Task: estimate the HISS result for InAl3PAs3 (space group P3m1).
Answer: computed largest energy gap near the Fermi level 2.011 eV and computed highest occupied to lowest unoccupied eigenvalue gap 2.011 eV

Q: What does HLE17 give for a neutral Ar interstitial in Ag<sub>3</sub>Rb<sub>2</sub>FrSb<sub>2</sub> (space group R-3m, rhombohedral) (supercell of 32 atoms)?
A: The computed largest energy gap near the Fermi level is 1.609 eV and the computed highest occupied to lowest unoccupied eigenvalue gap is 1.609 eV.

Q: What does HSE06 give for a neutral P vacancy in Sr<sub>4</sub>SbP<sub>2</sub> (space group I-42d, tetragonal) (28-atom simulation cell, with respect to the elemental phases) (remark: doubtful: it includes the strain energy of another functional's geometry)?
A: The formation energy is -0.59 eV.

Task: estimate the r2SCAN+rVV10 result for NiMn<sub>2</sub>RhSe<sub>8</sub> (space group C2/m, monoclinic) (remark: not the ground state).
Answer: volume 19.8 Å^3/atom

Task: estimate the HSE06 result for the (010) surface of Pb4SnSe4Te (space group Cm) (8.7 Å film).
Answer: computed band gap E<sub>g</sub> 1.41 eV
In the lab, bulk Pb4SnSe4Te (alloy, Fm-3m) shows a band gap of 0.14 eV (300 K, handbook value).

Task: estimate the HSE06 result for an Ag atom occupying a Ni lattice site (Ag_Ni) in hexagonal barium nickelate (BaNiO3) (space group #186) (1 in every 6 substituted).
Answer: computed highest occupied to lowest unoccupied eigenvalue gap 0.938 eV, total magnetic moment per cell 1 μ_B and maximum spin magnetic moment on a single atom 0.262 μ_B

Task: estimate the r²SCAN result for the (11-20) facet of Au<sub>2</sub>ScMgSi<sub>2</sub> (space group P-6m2, hexagonal) (film 6.3 angstroms in thickness).
Answer: vacuum work function 4.28 eV

Q: What does PBEsol give for a neutral As vacancy (site 2 of 3) in Ga<sub>4</sub>In<sub>4</sub>As<sub>3</sub>Sb<sub>5</sub> (space group Pmm2, orthorhombic) (supercell of 32 atoms)?
A: The computed highest occupied to lowest unoccupied eigenvalue gap is 0.000 eV.

Task: estimate the PBEsol result for a neutral Mn vacancy in GaMnCu<sub>2</sub>Se<sub>4</sub> (space group I-42m, tetragonal) (supercell of 32 atoms).
Answer: mean outward displacement of first-shell atoms from the defect site -0.162 Å and maximum host-atom displacement Δr<sub>max</sub> 0.163 Å

Q: What does HSE12s give for a neutral Zn vacancy (next to 4 Rh, 3 Si and 4 Zn) in Zn<sub>3</sub>Rh<sub>2</sub>MgSi<sub>2</sub> (space group P3m1, trigonal) (supercell of 32 atoms)?
A: The electronic density of states near the Fermi level (within about 0.4 eV) is 0.263 states/eV per atom.

Task: estimate the AM05 result for InAlRu<sub>2</sub>LaB (space group P4mm, tetragonal).
Answer: electronic density of states near the Fermi level (within about 0.4 eV) 0.411 states/eV per atom

Task: estimate the PBEsol result for a neutral N-on-P antisite in Ga2Al2N3P (space group R3m) (32-atom cell).
Answer: mean outward displacement of first-shell atoms from the defect site -0.249 Å and maximum host-atom displacement Δr<sub>max</sub> 0.337 Å

Task: estimate the PET-OMat-S (machine-learned potential) result for PtSbSe (space group Pmn2<sub>1</sub>, orthorhombic).
Answer: enthalpy of formation -0.41 eV per atom

Task: estimate the r²SCAN result for C substituting for N in Zr3SnN (space group Cmcm) (1 in 6).
Answer: lattice parameter along the a axis 3.458 Å, lattice constant b 11.86 Å, c-axis lattice parameter 9.017 Å, average of the 6 shortest interatomic distances from the doping site 2.307 Å and relative change in mean atomic volume 0.594 %

Q: What does GW (G0W0 from PBE) give for a neutral Ca antisite on the Mg site (site 2 of 3) in Mg<sub>5</sub>CaSe<sub>6</sub> (space group C2/m, monoclinic) (supercell of 36 atoms)?
A: The computed largest energy gap near the Fermi level is 3.353 eV and the computed highest occupied to lowest unoccupied eigenvalue gap is 3.353 eV.

Q: What does r2SCAN+SOC give for Pb substituting for Bi (site 2 of 3) in La2RhBi4 (space group P-4m2) (1 in 16)?
A: The electronic density of states near the Fermi level (within about 0.4 eV) is 0.681 states/eV per atom.

Q: What does PBEsol give for the (001) facet of PtCo (space group P4/nmm, tetragonal) (film 7.2 angstroms in thickness)?
A: The nearest-neighbor distance averaged over all atoms is 2.518 Å, the slab thickness between the outermost nuclei is 5.078 Å and the smallest interatomic separation is 2.459 Å.

Task: estimate the r²SCAN result for the (010) surface of Ta3NbV (space group C2/m) (4.5 Å film).
Answer: computed band gap E<sub>g</sub> 0.00 eV

Q: What does SevenNet-0 (machine-learned potential) give for a neutral Pd vacancy (site 2 of 5) in AuPd<sub>14</sub>Sc (space group P4/mmm, tetragonal) (32-atom simulation cell, with respect to the elemental phases)?
A: The formation energy is 0.85 eV.

Q: What does BEEF-vdW give for the (100) facet of Sn<sub>2</sub>Mg<sub>2</sub>Ba (space group P4/nmm, tetragonal) (film 7.3 angstroms in thickness)?
A: The vacuum work function is 3.73 eV.

Task: estimate the LDA result for Co substituting for Ti in Ti2AlN (space group P63/mmc) (1 in 16).
Answer: electronic density of states near the Fermi level (within about 0.4 eV) 0.494 states/eV per atom, spin polarization near the Fermi level -2.28 %, total magnetic moment per cell 1.409 μ_B and maximum spin magnetic moment on a single atom 0.974 μ_B

Q: What does r²SCAN give for Pb substituting for In (6-fold site) in MgSnIn4S8 (space group R3m) (1 in 8)?
A: The lattice parameter along the a axis is 7.848 Å, the c-axis lattice parameter is 18.93 Å, the average of the 6 shortest interatomic distances from the doping site is 2.864 Å and the relative change in mean atomic volume is 1.210 %.

Q: What does r²SCAN give for Mn2FePtNiPd7 (space group Cm)?
A: The enthalpy of formation is -0.31 eV per atom.

Task: estimate the r²SCAN result for the (110) facet of RuMnNbTi (space group F-43m, cubic) (film 8.6 angstroms in thickness) (remark: doubtful: a missing or small moment may come from starting with too little spin, or none).
Answer: E<sub>surf</sub> 2.85 J m-2